Within DFT-PBE, a (010) slab of AgCuS2 (space group P2_1/c) (9.3 Å film) is found to have a work function of 5.51 eV.
Ta2O5 (space group Cmmm) was studied in SevenNet-0 (machine-learned potential), where its volume equals 14.1 Å³/atom. Measurements on Ta2O5 (Pmmm) find a volume of 12.73 Å³/atom (diffraction).
MnB2 (space group P6/mmm) was studied in DFT-PBEsol, where its density of states within about 0.4 eV of the Fermi level equals 0.269 states/eV per atom and its largest spin moment on one atom equals 2.178 μB. When it is measured, the ordered moment is 2.6 μB (for Mn, 77 K).
Within DFT-PBE, the (11-20) surface of Al5P4As (space group R3m) (5.9 Å film) is found to have a surface energy of 0.90 J/m2.